Calculated properties

We ran LAK on the tin tungsten oxide SnWO₅ [I4mm, no. 107] and found that its computed smallest direct gap is 2.809 eV.
When Sn₂Cs₂Cl₃I₃ [P4̄m2, no. 115] is calculated with HSE06@PBE, the computed smallest direct gap is 1.296 eV.
We ran PBEsol0 on cubic barium tin oxide and found that its computed smallest direct gap is 3.074 eV. As measured, it has a smallest direct gap of 3.1 eV (cubic perovskite, single crystal, optical transmission).
We ran DFT-HSE06 on the barium strontium titanium oxide BaSr₂Ti₃O₉ [P3̄m1, no. 164] (+2.25% biaxial strain parallel to (0001)) and found that its computed smallest direct gap is 3.223 eV.
We ran AM05 on the potassium aluminum zirconium oxide KAlZr₂O₆ [P4/mmm, no. 123] (remark: doubtful: the gap is so narrow that the bands may be crossed or inverted) and found that its computed smallest direct gap is 0.483 eV.
We ran DFT-PBEsol on the barium zirconium lead oxide Ba₂ZrPbO₆ [P4/mmm, no. 123] (+1% biaxial strain parallel to (110)) and found that its computed smallest direct gap is 1.413 eV.
We ran DFT-PBE on cubic perovskite magnesium metastannate and found that its computed smallest direct gap is 1.872 eV.
When In₄Te₂SeS [P3m1, no. 156] is calculated with r²SCAN+rVV10, the computed smallest direct gap is 0.303 eV.